Simulation summary

When BiOBr (Pnma) (+2.25% biaxial strain in the (001) plane, other dimensions held) is calculated with DFT-r2SCAN, the frequency of the lowest Γ-point optical mode (negative values denote imaginary frequencies) is 25.83 cm^-1, the average high-frequency dielectric constant is 5.531 and the n_∞ (orientational average) is 2.352. Experiment gives BiOBr (layered BiOBr, P4/nmm) a refractive index of 2.2 (nanostructure, at 1550 nm, in the basal plane, spectral ellipsometry).
We ran DFT-PBEsol on ScInGa2O6 (P-3m1) and found that its volume is 11.3 Å³ per atom.
When C54 TiSi2 (uniaxial strain ∥ [010]: -2.4%) is calculated with DFT-PBE, the lattice parameter a is 4.811 Å, the b-axis length is 8.064 Å, the lattice parameter c is 8.580 Å, the mass density is 4.153 g/cc, the mean nearest-neighbour distance is 2.542 Å and the minimum first-shell distance around Si is 2.533 Å. Measurements on TiSi2 (Fddd) find a = 4.8, b = 8.268, c = 8.552 Å (diffraction, on the paper's own axes). Measurements on unstrained TiSi2 (orthorhombic, Fddd) find a density of 4.02 g/cm³ (293 K).
We ran PET-OMAD-S (machine-learned potential) on Ta3NiSi4 (Pm) (ε_biax = -4.5% in the (001) plane, all other strains zero) and found that its strain energy E_s is 96.39 meV atom⁻¹ and its average in-plane stress (σ_xx + σ_yy)/2 (tensile > 0) is -26.63 GPa.
When CoF2 (P4_2/mnm) ((001) biaxial strain, ε = +0.8%) is calculated with DFT-PBEsol, the frequency of the lowest Γ-point optical mode (negative values denote imaginary frequencies) is 80.73 cm^-1.
We ran PET-OMAD-S (machine-learned potential) on GeSi5C5Sn (R3) (+2% biaxial strain in the (0001) plane) and found that its strain energy E_s is 13.15 meV atom⁻¹ and its average in-plane stress (σ_xx + σ_yy)/2 (tensile > 0) is 8.111 GPa.
When ordered AlP0.5As0.5 (Pm) (uniaxial strain ∥ [010]: -0.8%) is calculated with HSE06@PBE, the calculated minimum direct energy gap is 2.051 eV.
We ran DFT-r2SCAN on Hf2ZrTiO8 (P-42m) ((001) biaxial strain, ε = -1.2%) and found that its lattice parameter a is 4.978 Å, its lattice parameter c is 5.112 Å, its mass density is 8.179 g/cc, its mean nearest-neighbour distance is 1.980 Å, its minimum first-shell distance around Zr is 2.140 Å and its longest Zr–X distance (X = first-shell neighbor) is 2.252 Å.